MnSc2Se4 (space group Fd-3m) by DFT (PBE) -> max. atomic spin moment ms 4.148 μ_B; vs lab value: ordered moment 3.57 μB (for Mn, 1.25 K, neutron powder diffraction)
TlKBr2 (space group P-3m1) by DFT (PBE) -> C13 10.67 GPa, C33 27.83 GPa, C44 8.96 GPa
Ru4Ge3Sn (space group R3) by HSE06 hybrid DFT (remark: doubtful: the step to a band edge, which was taken from another method's bands, may not hold here) -> calculated band-gap energy 0.54 eV
SnO, two-dimensional (2D) nanosheet, both in-plane lattice constants changed by -1.6% by MACE-MPA-0 (machine-learned potential) -> lowest zone-center optical phonon frequency (negative if imaginary) 77.55 cm-1
SrCaHf2O6 (space group P4/mmm), on the lattice of SrCaPb2O6 by DFT (PBEsol) -> calculated Eg (direct) 3.890 eV
InGa5N6 (space group Cm), +3% uniaxial strain along [001], other dimensions held by GFN1-xTB (tight binding) -> strain energy per atom 6.740 meV per atom, longitudinal stress in uniaxial tension (+) or compression (−) 5.160 GPa
GaB3N2P2 (space group Imm2), (010) biaxial strain, ε = +1.6% by MACE-MPA-0+D3(BJ) (machine-learned potential) (remark: without LO-TO splitting) -> highest optical phonon frequency at Γ 1063 cm-1
AlFeBi2O6 (space group P4/mmm), external pressure of 3 GPa by DFT (PBE) -> relative change in volume ΔV/V0 -1.553 %
Si7C3Ge4 (space group R3m), -3% equibiaxial strain in (0001), other strain components zero by PET-OMat-S (machine-learned potential) -> strain energy per atom 18.05 meV per atom, half-trace of the in-plane stress tensor (compression negative) -6.252 GPa
InAl3P2As2 (space group Pmm2), -1.5% biaxial strain in the (010) plane by PBE0@PBE -> calculated band-gap energy 2.31 eV
ZrHfO4 (space group Pc), -1% uniaxial deformation along [010] by AM05 -> volume per atom 11.0 Å^3/atom
GaAl2BP4 (space group Pm), +1% biaxial strain in the (001) plane by DFT (PBE) -> calculated Eg (direct) 0.898 eV
AgW3 (space group P2/m), -1% uniaxial deformation along [010] by DFT (PBE) -> average DOS within approximately ±0.2 eV of the Fermi level 0.645 states/eV per atom, strain energy per atom 0.587 meV per atom, longitudinal stress in uniaxial tension (+) or compression (−) -1.182 GPa
AlTi4Si3 (space group Pm), (010) biaxial strain, ε = -2.4% by LAK -> average DOS within approximately ±0.2 eV of the Fermi level 0.494 states/eV per atom
Mn3RuSr8O16 (space group I4/mmm) by PBE+U -> enthalpy of formation -2.67 eV atom⁻¹
AuCu2Ag (space group P3m1), (10-10) biaxial strain, ε = -2.4% by PW91 -> average DOS within approximately ±0.2 eV of the Fermi level 0.287 states/eV per atom, average band velocity magnitude at EF 11.30 10⁵ m/s
Ga4As3P (space group P-43m) by SevenNet-0 (machine-learned potential) -> G_Hill 28.91 GPa, aggregate Young's modulus Y (VRH) 75.37 GPa, C11 94.03 GPa, C12 48.91 GPa, C44 34.12 GPa, νH 0.304
PdFe (space group R-3m), antiferromagnetic order between adjacent (0001) planes by DFT (PBEsol) -> magnetization M 0.00 Bohr magnetons per atom; vs lab value: Fe0.5Pd0.5 (alloy, Fm-3m): saturation moment per atom 1.586 μB
V2SnNiO8 (space group C2/m) by DFT (PBE) -> enthalpy of formation -1.91 eV atom⁻¹
VFe2Si (space group Fm-3m), on the lattice of MnFe2Si by DFT-LDA -> average DOS within approximately ±0.2 eV of the Fermi level 0.893 states/eV per atom, average band velocity magnitude at EF 1.744 10⁵ m/s, spin polarization near the Fermi level 75.94 %, max. atomic spin moment ms 0.423 μ_B
InBN2 (space group P-6m2) by r2SCAN meta-GGA -> volume per atom 11.7 Å^3/atom
rock-salt InN (space group Fm-3m) by AM05 -> enthalpy of formation 0.06 eV atom⁻¹; vs lab value: InN (P63mc): formation enthalpy -4.8 kcal/mol (298 K)
ScMg4RbAs4 (space group P2/m), (001) biaxial strain, ε = +2% by DFT (PBEsol) -> maximum first-shell bond length around rubidium 3.722 Å, strain perpendicular to the (001) plane -1.325 %
Ga2AsSb (space group P-4m2), at 1 GPa by DFT (PBE) -> lattice parameter a 5.282 Å, cell parameter along the c axis 3.075 Å, ρ_calc 6.504 g/cm3, average nearest-neighbor distance ⟨dNN⟩ 2.727 Å, shortest Sb–neighbor distance in the first coordination shell 2.829 Å, maximum first-shell bond length around antimony 3.351 Å